Calculations on the Ta-Nb-Ru compound Ta3Nb4Ru7 (P4mm, #99) (+0.75% biaxial strain in the (001) plane) with PBE yield a unit-cell edge length a of 3.083 Å, a lattice parameter c of 23.78 Å, a density of 11.92 g/cm^3, an avg. NN distance rNN of 2.721 Å, a shortest center-to-vertex distance in the Ru coordination polyhedron of 2.664 Å and a maximum first-shell bond length around ruthenium of 3.231 Å.

Calculations on hexagonal germanium dioxide (+3% biaxial strain in the (0001) plane) with PBEsol yield a unit-cell edge length a of 5.137 Å, a lattice parameter c of 5.612 Å, a density of 4.064 g/cm^3, an avg. NN distance rNN of 1.753 Å, a shortest center-to-vertex distance in the O coordination polyhedron of 1.753 Å and a maximum first-shell bond length around oxygen of 1.758 Å. Experiment gives unstrained GeO2 (quartz form, P3121) a density of 4.2797 g/cm³ (X-ray). Experiment gives unstrained GeO2 (trigonal, C8 type, P3121) a = 4.972, c = 5.684 Å.

With PBE+D3(BJ), we obtain for YLaC2I2 (Cm, #8) (+1.2% biaxial strain in the (001) plane) a unit-cell edge length a of 7.472 Å, a b lattice parameter of 4.017 Å, a lattice parameter c of 10.47 Å, a density of 5.356 g/cm^3, an avg. NN distance rNN of 2.306 Å and a shortest center-to-vertex distance in the La coordination polyhedron of 2.498 Å.

Calculations on the manganese indium oxide Mn4InO8 (P63mc, #186) with PBE+U yield a unit-cell edge length a of 6.031 Å and a lattice parameter c of 9.693 Å.

With PBE, we obtain for In3GaP4 (Cm) (+1% biaxial strain in the (100) plane) a unit-cell edge length a of 15.29 Å, a b lattice parameter of 4.164 Å, a lattice parameter c of 7.221 Å, a density of 4.402 g/cm^3, an avg. NN distance rNN of 2.496 Å and a shortest center-to-vertex distance in the In coordination polyhedron of 2.547 Å.

Calculations on the magnesium tin oxide MgSn5O6 (P4mm, #99) (+0.8% biaxial strain in the (001) plane) with r2SCAN+D3(BJ) yield a unit-cell edge length a of 3.850 Å, a lattice parameter c of 14.13 Å, a density of 5.659 g/cm^3, an avg. NN distance rNN of 2.163 Å, a shortest center-to-vertex distance in the Sn coordination polyhedron of 2.207 Å and a maximum first-shell bond length around tin of 2.254 Å.

Calculations on Si2CGe (Pmn21, #31) (-0.75% biaxial strain in the (001) plane) with PBE yield a unit-cell edge length a of 3.411 Å, a b lattice parameter of 7.114 Å, a lattice parameter c of 4.933 Å, a density of 3.907 g/cm^3, an avg. NN distance rNN of 2.022 Å and a shortest center-to-vertex distance in the C coordination polyhedron of 1.913 Å.

Calculations on the indium gallium aluminum phosphide InGaAlP3 (Imm2, #44) with PBEsol yield a unit-cell edge length a of 3.947 Å, a b lattice parameter of 3.954 Å, a lattice parameter c of 16.82 Å, a density of 3.852 g/cm^3 and an avg. NN distance rNN of 2.397 Å.

Calculations on the tantalum tungsten carbide TaW3C2 (P63/mmc, #194) with PBEsol yield a unit-cell edge length a of 3.003 Å, a lattice parameter c of 19.57 Å, a density of 16.44 g/cm^3, an avg. NN distance rNN of 2.253 Å, a shortest center-to-vertex distance in the C coordination polyhedron of 2.095 Å and a maximum first-shell bond length around carbon of 2.174 Å.

Calculations on B2S2Te (I41md) (at 1.5 GPa) with PBE yield a unit-cell edge length a of 6.208 Å, a lattice parameter c of 8.670 Å, a density of 4.240 g/cm^3, an avg. NN distance rNN of 1.998 Å, a shortest center-to-vertex distance in the Te coordination polyhedron of 2.252 Å and a maximum first-shell bond length around tellurium of 2.252 Å.

Calculations on L12 PdCu3 (Pm-3m) with PBE yield a unit-cell edge length a of 3.729 Å, a density of 9.513 g/cm^3 and an avg. NN distance rNN of 2.637 Å. Experiment gives it a = 3.722 Å (L1_2).

With PBE, we obtain for MgZnGe2O6 (R3) a unit-cell edge length a of 5.025 Å, a lattice parameter c of 14.02 Å, a density of 5.379 g/cm^3 and an avg. NN distance rNN of 1.923 Å.

With PBEsol, we obtain for TiTa2NbC4 (Cm) (-1.5% biaxial strain in the (010) plane) a unit-cell edge length a of 10.19 Å, a b lattice parameter of 3.149 Å, a lattice parameter c of 5.320 Å, a density of 10.88 g/cm^3, an avg. NN distance rNN of 2.156 Å and a shortest center-to-vertex distance in the Ti coordination polyhedron of 2.148 Å.

With PBEsol, we obtain for MoTiSeS (P3m1, #156) (+1.5% uniaxial strain along [11-20]) a unit-cell edge length a of 3.260 Å, a lattice parameter c of 6.574 Å, a density of 6.927 g/cm^3, an avg. NN distance rNN of 2.458 Å, a shortest center-to-vertex distance in the Mo coordination polyhedron of 2.440 Å and a maximum first-shell bond length around molybdenum of 2.607 Å.

Calculations on the tantalum vanadium oxide TaVO4 (Cmmm, #65) (+0.8% biaxial strain in the (001) plane) with PBE yield a unit-cell edge length a of 6.670 Å, a b lattice parameter of 6.795 Å, a lattice parameter c of 3.020 Å, a density of 7.179 g/cm^3, an avg. NN distance rNN of 2.009 Å and a shortest center-to-vertex distance in the Ta coordination polyhedron of 2.007 Å.

Calculations on the hafnium molybdenum nitride Hf2MoN3 (P-3m1, #164) with r2SCAN yield a unit-cell edge length a of 3.198 Å, a lattice parameter c of 7.507 Å, a density of 12.36 g/cm^3, an avg. NN distance rNN of 2.205 Å, a shortest center-to-vertex distance in the N coordination polyhedron of 2.178 Å and a maximum first-shell bond length around nitrogen of 2.283 Å.

With PBE, we obtain for BiSbSe3 (Cc, #9) (+1% biaxial strain in the (100) plane) a unit-cell edge length a of 10.79 Å, a b lattice parameter of 8.043 Å, a lattice parameter c of 7.388 Å, a density of 6.116 g/cm^3, an avg. NN distance rNN of 2.714 Å and a shortest center-to-vertex distance in the Sb coordination polyhedron of 2.671 Å.

Calculations on Sr6VMn3O14 (Amm2) with PBE+U yield a unit-cell edge length a of 5.525 Å, a b lattice parameter of 5.525 Å and a lattice parameter c of 20.20 Å.

With PBEsol, we obtain for W2MoO9 (Cmmm) (-1.2% uniaxial strain along [010]) a unit-cell edge length a of 7.428 Å, a b lattice parameter of 12.64 Å, a lattice parameter c of 3.805 Å, a density of 5.647 g/cm^3, an avg. NN distance rNN of 1.896 Å and a shortest center-to-vertex distance in the W coordination polyhedron of 1.894 Å.

Calculations on the lithium manganese oxide LiMn4O8 (R-3m, #166) with PBEsol yield a unit-cell edge length a of 5.639 Å, a lattice parameter c of 14.88 Å, a density of 4.312 g/cm^3 and an avg. NN distance rNN of 1.922 Å.

Calculations on the cesium potassium molybdenum fluoride CsKMoF6 (F-43m, #216) with LDA yield a unit-cell edge length a of 8.462 Å, a density of 4.187 g/cm^3, an avg. NN distance rNN of 2.178 Å, a shortest center-to-vertex distance in the F coordination polyhedron of 1.944 Å and a maximum first-shell bond length around fluorine of 1.944 Å.

With PBE, we obtain for gold(III) oxide (Fdd2, #43) a unit-cell edge length a of 10.60 Å, a b lattice parameter of 12.99 Å, a lattice parameter c of 4.058 Å, a density of 10.51 g/cm^3 and an avg. NN distance rNN of 2.004 Å. As measured, Au2O3 (Fdd2) has a = 10.52, b = 12.827, c = 3.838 Å (diffraction, on the paper's own axes) and a density of 10.61 g/cm³.

With r2SCAN, we obtain for ordered Sn0.5Ge0.5 (Imm2, #44) (+3.6% uniaxial strain along [010]) a unit-cell edge length a of 4.310 Å, a b lattice parameter of 4.490 Å, a lattice parameter c of 18.21 Å, a density of 5.409 g/cm^3, an avg. NN distance rNN of 2.629 Å and a shortest center-to-vertex distance in the Sn coordination polyhedron of 2.656 Å.

With PBE, we obtain for TaNbCN (Cm) (at 6 GPa) a unit-cell edge length a of 7.697 Å, a b lattice parameter of 2.985 Å, a lattice parameter c of 5.168 Å, a density of 11.29 g/cm^3, an avg. NN distance rNN of 2.219 Å and a shortest center-to-vertex distance in the Nb coordination polyhedron of 2.222 Å.

Calculations on Hf4PdCd (C2/m) (-3% uniaxial strain along [010]) with PBE yield a unit-cell edge length a of 12.50 Å, a b lattice parameter of 3.146 Å, a lattice parameter c of 6.495 Å, a density of 12.55 g/cm^3, an avg. NN distance rNN of 2.981 Å and a shortest center-to-vertex distance in the Cd coordination polyhedron of 3.029 Å.

With PBEsol, we obtain for delta-tungsten mononitride (P-6m2, #187) (-1.5% biaxial strain in the (0001) plane) a unit-cell edge length a of 2.804 Å, a lattice parameter c of 2.915 Å, a density of 16.55 g/cm^3, an avg. NN distance rNN of 2.178 Å, a shortest center-to-vertex distance in the N coordination polyhedron of 2.178 Å and a maximum first-shell bond length around nitrogen of 2.178 Å. Experiment gives WN (hexagonal, WC type (Bh), P-6m2) a = 2.893, c = 2.826 Å (possibly oxygen-containing). Experiment gives unstrained WN (hexagonal, P-6m2) a density of 15940 kg/m³.

Calculations on β-tin (+3% biaxial strain in the (001) plane) with PBE yield a unit-cell edge length a of 6.110 Å, a lattice parameter c of 3.167 Å, a density of 6.668 g/cm^3, an avg. NN distance rNN of 3.156 Å, a shortest center-to-vertex distance in the Sn coordination polyhedron of 3.156 Å and a maximum first-shell bond length around tin of 3.167 Å. In the lab, unstrained Sn (white tin (tetragonal), I41/amd) shows a density of 7.31 g/cm³. In the lab, unstrained Sn (white tin, tetragonal, I41/amd) shows a = 5.831, c = 3.182 Å.

Calculations on the ruthenium cobalt silicide RuCo2Si6 (P-3m1, #164) (-3% uniaxial strain along [0001]) with PBEsol yield a unit-cell edge length a of 3.812 Å, a lattice parameter c of 9.365 Å, a density of 5.459 g/cm^3, an avg. NN distance rNN of 2.277 Å, a shortest center-to-vertex distance in the Ru coordination polyhedron of 2.409 Å and a maximum first-shell bond length around ruthenium of 2.466 Å.

With PBE, we obtain for HfZrN2 (P3m1) a unit-cell edge length a of 3.171 Å, a lattice parameter c of 21.88 Å, a density of 10.38 g/cm^3 and an avg. NN distance rNN of 2.278 Å.

With r2SCAN, we obtain for Bi5Sb3Se12 (Pm) a unit-cell edge length a of 11.62 Å, a b lattice parameter of 4.089 Å, a lattice parameter c of 12.39 Å, a density of 6.648 g/cm^3, an avg. NN distance rNN of 2.721 Å and a β (conventional cell) of 90.12 °.

With PBE, we obtain for body-centered cubic tantalum a unit-cell edge length a of 3.321 Å, a density of 16.40 g/cm^3 and an avg. NN distance rNN of 2.876 Å. Measurements on Ta (Im-3m) find a = 3.303 Å (bcc, 85 K, powder X-ray diffraction) and a density of 16.6 g/cm³ (cubic).

With rev-vdW-DF2, we obtain for Sn2Ge2Se3Te (Pm, #6) (-0.75% biaxial strain in the (001) plane) a unit-cell edge length a of 4.598 Å, a b lattice parameter of 4.056 Å, a lattice parameter c of 11.45 Å, a density of 5.812 g/cm^3, an avg. NN distance rNN of 2.688 Å and a shortest center-to-vertex distance in the Ge coordination polyhedron of 2.594 Å.